Task: estimate the PBEsol result for neutral Zn(Cd) (site 2 of 2) in ordered Cd0.5Zn0.5O in R3m (32-atom cell, from the pure elements).
Answer: E_form -1.0 eV

Task: estimate the HISS result for an In3MgSn2(010) slab in Cmmm (21.4 Å film) (remark: doubtful: it includes the strain energy of another functional's geometry).
Answer: surface energy σ 0.3 J m-2

Q: What does PBEsol give for a CrGeTa(10-10) slab in P-62m (11.6 Å film)?
A: The mean nearest-neighbor separation is 2.491 Å, the vertical distance between the film's topmost and bottommost nuclei is 10.17 Å and the smallest interatomic separation is 2.363 Å.

Task: estimate the HSE06 result for Mo(Hf) in Hf6NZr2 in Fm-3m (1 in 24).
Answer: energy of substitution 1.2 eV

Q: What does r²SCAN+D3(BJ) give for P substituting for O (site 2 of 3) in GeS2O8 in C2/m (1 in 24)?
A: The net spin magnetic moment per cell is 1 μB and the highest spin moment of any atom is 0.328 μB.

Task: estimate the MACE-MPA-0 (machine-learned potential) result for BiPd12SbSc2 in I4/mmm.
Answer: bulk modulus B 143 GPa

Q: What does SevenNet-0 (machine-learned potential) give for Pd3Se3Te in Cm?
A: The highest Γ-point phonon frequency of the simulation cell is 164.2 1/cm and the mixing energy relative to Pd3Te4 and Pd3Se4 in the C2/m structure is -8.343 meV atom⁻¹.

Task: estimate the PBEsol result for neutral V(S) (site 1 of 2) in Ge7S2SeTe4 in Cm (42-atom cell).
Answer: mean radial shift ⟨Δr⟩ of the defect's first neighbours (negative if inward) -0.171 Å and maximum host-atom displacement Δr_max 0.573 Å

Q: What does r²SCAN+rVV10 give for CdCl2O2Pb2 in C2/m?
A: The direction-averaged hole mass m_h (harmonic mean) is 1.408 m_0.

In experiments on AsIn (wurtzite, P63mc), the band gap is 0.44 eV (nanostructure, 300 K, polarized photocurrent spectroscopy).
Q: What does CAM-B3LYP give for wurtzite AsIn in P6_3mc?
A: The calculated largest spacing between adjacent energy levels near the Fermi level is 2.618 eV and the calculated energy separation between the highest filled and lowest empty states is 2.618 eV.

Task: estimate the r2SCAN result for beta-LiSn in I41/amd.
Answer: density of states within about 0.4 eV of the Fermi energy 0.243 states/eV per atom

Task: estimate the PBEsol result for pyroxene-type BiGaO3.
Answer: volume per atom 14 Å3/atom